We ran r2SCAN meta-GGA on KLiFe2O4 (space group P2_1, No. 4) and found that its maximum local moment m_max is 3.52 μ_B, its saturation magnetisation μ_0M_s is 0.00 T and its magnetic energy difference ΔE = E_other − EFM (lowest-energy other order) is -423 meV per magnetic atom.
We ran r2SCAN meta-GGA on KIrF7 (space group R3) and found that its maximum local moment m_max is 1.09 μ_B, its saturation magnetisation μ_0M_s is 0.25 T and its magnetic energy difference ΔE = E_other − EFM (lowest-energy other order) is 2 meV per magnetic atom.
We ran r2SCAN meta-GGA on CuMgMn3O8 (space group C2/m, No. 12) and found that its maximum local moment m_max is 2.53 μ_B, its saturation magnetisation μ_0M_s is 0.00 T and its magnetic energy difference ΔE = E_other − EFM (lowest-energy other order) is -11.7 meV per magnetic atom.
When CdRhF7 (space group Cmcm, No. 63) is calculated with r2SCAN meta-GGA, the maximum local moment m_max is 0.96 μ_B, the saturation magnetisation μ_0M_s is 0.00 T and the magnetic energy difference ΔE = E_other − EFM (lowest-energy other order) is -7 meV per magnetic atom.
We ran r2SCAN+U+rVV10 on Cs2InCrCl6 (space group Fm-3m) and found that its maximum local moment m_max is 2.91 μ_B, its saturation magnetisation μ_0M_s is 0.00 T and its magnetic energy difference ΔE = E_other − EFM (lowest-energy other order) is -28 meV per magnetic atom.
We ran r2SCAN meta-GGA on K2NiF4-type K2MnF4 and found that its maximum local moment m_max is 4.18 μ_B, its saturation magnetisation μ_0M_s is 0.00 T and its magnetic energy difference ΔE = E_other − EFM (lowest-energy other order) is -38 meV per magnetic atom. In experiments on K2MnF4 (I4/mmm), the ordered moment is 4.5 μB (tetragonal, for Mn, neutron diffraction).
We ran r2SCAN meta-GGA on CsFeO2 (space group Ima2, No. 46) and found that its maximum local moment m_max is 3.48 μ_B, its saturation magnetisation μ_0M_s is 0.00 T and its magnetic energy difference ΔE = E_other − EFM (lowest-energy other order) is -492 meV per magnetic atom. In experiments on CsFeO2 (Pbca), the ordered moment is 3.9 μB (for Fe, neutron powder diffraction).
We ran r2SCAN meta-GGA on MnCu2Zn (space group Fm-3m, No. 225) and found that its maximum local moment m_max is 3.84 μ_B, its saturation magnetisation μ_0M_s is 0.90 T, its magnitude of the spin polarisation of the Fermi-level density of states is 30 % and its magnetic energy difference ΔE = E_other − EFM (lowest-energy other order) is 71.9 meV per magnetic atom.